DFT results

| Compound | Space group | Theory | Bulk modulus [GPa] | experiment |
|---|---|---|---|---|
| ScFe2Ge | P63/mmc, hexagonal | r2SCAN | 87 | - |
| NiAl2GeO6 | R3, rhombohedral | r2SCAN+U | 239 | - |
| WO | P42/mmc, tetragonal | r2SCAN+U | 151 | - |
| LiYVO4 | Cmcm, orthorhombic | r2SCAN | 106 | - |
| HfTi2Mn2H2 | I4/mmm | r2SCAN | 79 | - |
| LiNiAl2O4 | C2/m, monoclinic | r2SCAN+U | 162 | - |
| MgIn2GeN4 | I-42m, tetragonal | r2SCAN | 149 | - |
| MnFe6In3GaGeO18 | Pnn2, orthorhombic | r2SCAN+U | 187 | - |
| Zr2AgB3 | P-3m1, trigonal | r2SCAN | 164 | - |
| MgTi2CN2 | P-3m1, trigonal | r2SCAN | 229 | - |
| LiYZrON2 | Imm2 | r2SCAN+rVV10 | 150 | - |
| CuSO4 | Pnma | r2SCAN+U | 74 | - |
| Li3Hf2Cu3 | P4/mmm, tetragonal | r2SCAN | 33 | - |
| Li7Fe4Co4As8 | Pmm2, orthorhombic | r2SCAN | 43 | - |
| Ti3Mn2CuO | Fd-3m, cubic | r2SCAN | 136 | - |
| CuZnFe4O8 | F-43m | r2SCAN+U | 181 | - |
| MnCoB4 | Pmn21, orthorhombic | r2SCAN | 316 | - |
| YMgRh2IrZn | Cmc21, orthorhombic | r2SCAN | 151 | - |
| Fe3Se4 | C2/m, monoclinic | r2SCAN | 28 | - |
| α-AgGaO2 | R-3m, rhombohedral | r2SCAN+rVV10 | 166 | bulk modulus 169 GPa (3-layer polytype, powder, synchrotron XRD to 9.7 GPa) |
| rutile NbO2 | P42/mnm, tetragonal | r2SCAN | 254 | NbO2 (phase not stated): bulk modulus 236 GPa (298 K, adiabatic) |
| Li5CoO4 | P2/c, monoclinic | r2SCAN | 113 | - |
| P4O9 | Pnma, orthorhombic | r2SCAN+rVV10 | 38 | - |
| HfPdSi | Pnma, orthorhombic | r2SCAN | 181 | - |